Al4 As4 In1 P1 [R3m, no. 160] was studied in mBEEF, where its calculated smallest direct gap equals 1.647 eV.
Within r2SCAN+D3(BJ)-ATM, BeZn2SeTe2 [P63mc] (on the lattice of BeZn2STe2) is found to have a calculated smallest direct gap of 1.465 eV.
Within HSE06, In4Ga3AlP8 (indium gallium aluminum phosphide) [P-4m2, no. 115] is found to have a calculated smallest direct gap of 1.948 eV.
Within MGGAC, Ca3Ti2O7 (calcium titanium oxide) [I4/mmm, no. 139] is found to have a calculated smallest direct gap of 3.025 eV. As measured, Ca3Ti2O7 (Cmc21) has a band gap of 3.94 eV (single crystal, 300 K, optical absorption).